Simulation summary

DFT-PBEsol gives TiGeSi [C2/c, no. 15] a cell volume per atom of 14.6 Å³/atom.
DFT-PBE predicts that carbon replacing nitrogen (CN) (site 4 of 6) in Ga2AlN3 [Cm, no. 8] (C doping level: 5.56%) (remark: doubtful: the moment doesn't fit the electron count, so bands are partly filled on this k-mesh) has a M_tot per cell of 0.841 μB and a largest on-site spin moment of 0.213 μB.
PBE+D3(BJ) gives a neutral vacant oxygen site (VO) (next to 3 Mg and 3 Zn) in Mg2ZnO3 [C2/m, no. 12] (-1% biaxial strain in the (11-20) plane (cubic {110}), 24-atom supercell, referenced to the pure elements) (remark: doubtful: it includes the strain energy of another functional's geometry) an energy of formation of 5.25 eV.
MACE-MPA-0 (machine-learned potential) predicts that a neutral cobalt-on-silicon antisite defect (CoSi) in B20 cobalt monosilicide [P2_13, no. 198] (Si-rich limit, 32-atom supercell) has an energy of formation of 2.78 eV.
DFT-PBE predicts that TaV5N6 [P-62m, no. 189] has a calculated VBM–CBM gap of 0.00 eV.
DFT-PBE predicts that the (110) facet of half-Heusler TiPtGe [F-43m, no. 216] (t_film = 4.2 Å) (remark: doubtful: the gap is so narrow that the bands may be crossed or inverted) has a calculated VBM–CBM gap of 0.12 eV.
DFT-PBE gives the (10-11) facet of LaAl2Pb2 [P-3m1, no. 164] (t_film = 7.3 Å) a mean density of states in a window of roughly ±0.2 eV centred on EF of 0.538 states/eV per atom.
PET-OMat-S (machine-learned potential) predicts that Ni6Al7In2 [R3] has an aggregate shear-wave velocity VS of 3.596 km/s and a θD^el of 484.9 K.
PBE+D3(BJ) gives gray arsenic a bulk modulus of 59 GPa. As measured, As (R-3m) has a bulk modulus of 41.2 GPa (single crystal, single-crystal X-ray diffraction in helium at room temperature).
DFT-PBE predicts that RuFe2Ni [P4/mmm] has a cell volume per atom of 12.3 Å³/atom.
HSE03 gives a (11-20) film of ordered Hg0.5Cd0.5Se (≈9 Å thick, Se → Te substitution at the outermost Se sites) an E_vac − E_VBM of 5.79 eV.
DFT-PBEsol gives sulfur replacing fluorine (SF) in cubic strontium difluoride (substitution level 1/16) a M_tot per cell of 1 μB and a largest on-site spin moment of 0.607 μB.
DFT (LDA) gives the (10-10) facet of TiMoN2 [P-3m1, no. 164] (t_film = 9.8 Å) (remark: doubtful: it includes the strain energy of another functional's geometry) a specific surface energy of 2.55 J/m².
HSE06@PBE predicts that the (010) surface of SnGeO4 [P21/c] (7.0 Å film) has a calculated min. direct gap of 3.253 eV.
PET-OMat-S (machine-learned potential) predicts that Si6SnGe5 [P31m, no. 157] has a formation energy of 0.05 eV per atom.
DFT-PBEsol gives Cl substituting for S (next to 2 Pt and 1 Sn) in SnPtS4 [C2/m] (1 in 24) a calculated width of the largest electronic gap close to EF of 0.603 eV and a calculated E_gap (HOMO-LUMO) of 0.000 eV.
HSE06@PBE gives SnGeSSe [Pm] a calculated width of the largest electronic gap close to EF of 0.998 eV and a calculated E_gap (HOMO-LUMO) of 0.998 eV.
DFT (r2SCAN) predicts that the (010) facet of ordered NbAs0.5P0.5 [Imm2, no. 44] (t_film = 11.9 Å) has a mean density of states in a window of roughly ±0.2 eV centred on EF of 0.477 states/eV per atom.
HSE06@PBE gives a sheet of ordered In0.5Ga0.5S [P3m1, no. 156] (3L) (remark: doubtful) an electron affinity of 4.12 eV.
DFT-PBEsol predicts that a sheet of tantalum iridium tetratelluride (remark: doubtful) has a work function φ of 4.41 eV.
optB88-vdW predicts that a sheet of ordered In0.5Ga0.5Se [P6_3mc, no. 186] (4L) (remark: doubtful) has an E_vac − E_VBM of 5.85 eV.
DFT-PBEsol predicts that a neutral Ge vacancy in WGeSi [I4mm] (27-atom cell, from the pure elements) has an energy of formation of 2.15 eV.
DFT (r2SCAN) gives a neutral gallium-on-zinc antisite defect (GaZn) in cubic spinel zinc gallium oxide (28-atom cell, chemical potentials of the pure elements) an energy of formation of 1.37 eV.
SCAN gives HfTaNbC3 [P-3m1, no. 164] a mean density of states in a window of roughly ±0.4 eV centred on EF of 0.256 states/eV per atom.
rev-vdW-DF2 predicts that niobium replacing titanium (NbTi) (next to 6 Se) in TiSeTe [P-6m2, no. 187] (Nb doping level: 12.5%) has a mean density of states in a window of roughly ±0.4 eV centred on EF of 0.733 states/eV per atom.
DFT-PBE gives a neutral H interstitial in Ni [Fm-3m] (27-atom cell) a maximum change in position of a host atom of 0.034 Å.
r2SCAN+rVV10 gives a sheet of ordered W0.5Mo0.5O3 [Pmn2_1, no. 31] (3L) a me* of 0.56 m_e.
DFT-PBE predicts that the (10-10) surface of hexagonal FeGe [P6/mmm] (10.0 Å film) has a work function φ of 4.39 eV.
DFT-PBE gives the (10-10) facet of WZ gallium monoarsenide (t_film = 13.8 Å) an E_vac − E_VBM of 4.85 eV. Experiment gives GaAs (F-43m) an ionisation energy of 5.5 eV (photoemission threshold).
DFT-PBEsol gives C15 ZrV2 [Fd-3m, no. 227] a mean density of states in a window of roughly ±0.4 eV centred on EF of 1.720 states/eV per atom.
DFT (LDA) predicts that AsSbS3 [C2/m, no. 12] has a bulk modulus of 32 GPa.
DFT (r2SCAN) gives ordered Ta0.5Nb0.5Ru [P2/m, no. 10] a mean density of states in a window of roughly ±0.2 eV centred on EF of 0.463 states/eV per atom.